Computed values

Q: What does PBEsol give for ordered AlP0.25Sb0.75 [Pmm2]?
A: The theoretical minimum direct energy gap is 0.612 eV.

Q: What does r²SCAN give for K2WO4 [C2/m]?
A: The theoretical minimum direct energy gap is 5.210 eV.

Task: estimate the HSE06@PBE result for ordered Ge0.25Si0.75O2 [Cmmm].
Answer: theoretical minimum direct energy gap 5.929 eV

Task: estimate the RPBE result for In2AlSb3 [I-4m2] (remark: doubtful: the gap is so narrow that the bands may be crossed or inverted).
Answer: theoretical minimum direct energy gap 0.040 eV

Q: What does GW (G0W0 from LDA) give for half-Heusler TaFeSb [F-43m]?
A: The theoretical minimum direct energy gap is 1.314 eV.

Task: estimate the HSE06@PBE result for ordered Ga0.25Al0.75N [P-4m2] (external pressure of 5 GPa).
Answer: theoretical minimum direct energy gap 4.654 eV
Measurements on Ga0.25Al0.75N (alloy, wurtzite, P63mc) find a band gap of 5.25 eV (film, 300 K, deep-UV photoluminescence).

Q: What does GW (G0W0 from PBE) give for NaSbTe2 [P3m1]?
A: The theoretical minimum direct energy gap is 0.616 eV.
Experiment gives NaSbTe2 (alloy, Fm-3m) a band gap of 0.47 eV.

Q: What does HSE06@PBE give for ordered Cd0.5Zn0.5S [P3m1] (under biaxial strain of +1.5% in the (11-20) plane)?
A: The theoretical minimum direct energy gap is 2.235 eV.